* Mg3ZnO4 (C2/m), at 1.5 GPa: MVS calculated Eg^dir 4.946 eV
* Mo2GaC MAX phase (P63/mmc), -1% uniaxial strain along [1-100]: r²SCAN length of lattice vector c 13.17 Å, mass per unit volume 8.626 g/cm^3, mean nearest-neighbour distance 2.267 Å, smallest first-neighbour distance of carbon 2.108 Å, maximum first-shell bond length around carbon 2.116 Å, ⟨ε⊥⟩ 0.269 % [lab value: unstrained Mo2GaC (P63/mmc): a = 3.01, c = 13.18 Å (powder), density = 8.79 g/cm³ (theoretical density from lattice parameters)]
* Al3As3GaSb (#160): HSE06 calculated band gap 1.3 eV
* monoclinic zirconium molybdate (#15), -0.75% [001] uniaxial strain: r²SCAN (remark: without LO-TO splitting) ω_max(Γ) 1025 cm-1